Simulation summary

When PdAg24Sn7 (space group Imm2) is calculated with r²SCAN, the density is 9.88 g/cm3, the energy relative to competing phases is 43 meV atom⁻¹, the crystal binding energy relative to isolated atoms is 2.98 eV atom⁻¹ and the Fermi-level density of states is 0.26 per eV per atom. When ordered ZnTe₀.₇₅Se₀.₂₅ (space group P4̄3m) is calculated with r2SCAN+rVV10, the volume per atom is 26.6 Å³/atom. When Ca₂NBr (space group R3̄m) is calculated with r²SCAN, the volume per atom is 20.4 Å³/atom. We ran r2SCAN+rVV10 on Ba2BiInS5 (space group Cmc21) and found that its volume per atom is 27.2 Å³/atom. Experiment gives it a volume of 27.36 Å³/atom (293 K, diffraction). We ran r²SCAN on the ScNi₃Zn₉ (010) surface (space group C2/m) (spin-restricted) and found that its surface energy is 1.51 J m-2. We ran r²SCAN on Ba₂YPaO₆ (space group Fm3̄m) and found that its bulk elastic modulus is 128 GPa. We ran r²SCAN on the TbFe₂Al (101̄1) surface (space group P3̄m1) and found that its surface energy is 1.59 J m-2. We ran r²SCAN on ThHf₄N₆ (space group Cmcm) and found that its volume per atom is 12.7 Å³/atom.